DFT results

At the SevenNet-l3i5 (machine-learned potential) level, Pd5NiGe4 (Pm) shows an E$_{f}$ of -0.4 eV per atom.
According to r2SCAN, BeHgZn2S4 (R3m, no. 160) has an E$_{f}$ of -0.8 eV per atom.
At the r2SCAN-L level, Nb3MoCu2Al6 (P3m1) (+4.5% shear strain between [11-20] and [0001]) shows a D(E) averaged from about 0.4 eV below to about 0.4 eV above E$_{F}$ of 0.340 states/eV per atom.
At the PBEsol level, TaSi$_{2}$ (No. 12) (on the lattice of TaAs2) shows a theoretical energy band gap of 0.0 eV. In the lab, unstrained TaSi2 (P6422) shows a band gap of 0 eV (a metal, no gap).